1. MoSe2, two-dimensional structure: HSE06@PBE calculated smallest direct gap 1.899 eV
2. Mg3Zn2O5 (R-3m), +1.12% shear strain between [1-100] and [11-20]: SevenNet-l3i5+D3(BJ) (machine-learned potential) energy relative to the unstrained cell 0.349 meV/atom, shear stress 1.044 GPa
3. MgTiO3 (I4/mcm): DFT (LDA) volume 10.1 Å³ per atom [measured: MgTiO3 (R-3): volume 10.26 Å³/atom (diffraction)]
4. Ti3GeO8 (Cmmm): MACE-MPA-0+D3(BJ) (machine-learned potential) formation energy -2.87 eV per atom